{"compound": "Ba6MgPbO2", "space_group": "Fm-3m", "method": "SevenNet-0 (machine-learned potential)", "atomic volume [Å^3/atom]": 35}
{"compound": "PtAgO2", "space_group": "C2/m", "method": "DFT (PBEsol)", "atomic volume [Å^3/atom]": 13}
{"compound": "Pd2Se3S", "space_group": "P-3m1", "method": "HSE06+D3(BJ)", "atomic volume [Å^3/atom]": 18}
{"compound": "Hf2PtSSe4Te", "space_group": "Cm, #8", "method": "HSE06+D3", "atomic volume [Å^3/atom]": 24}
{"compound": "Sr3CaCu2Sb2", "space_group": "P-4m2", "method": "r2SCAN meta-GGA", "atomic volume [Å^3/atom]": 29}
{"compound": "lead niobium fluoride (PbNbF6)", "space_group": "Fm-3m, #225", "method": "DFT (PBEsol)", "atomic volume [Å^3/atom]": 22}
{"compound": "barium vanadium fluoride (BaV2F6)", "space_group": "P-31m, #162", "method": "HSE06 hybrid DFT", "remark": "not the ground state", "atomic volume [Å^3/atom]": 16}
{"compound": "Au-Zn compound Au3Zn", "space_group": "Pm-3m, #221", "method": "DFT (PBEsol)", "atomic volume [Å^3/atom]": 16, "experiment": "Au3Zn (Cmce): volume 16.26 Å³/atom (diffraction)"}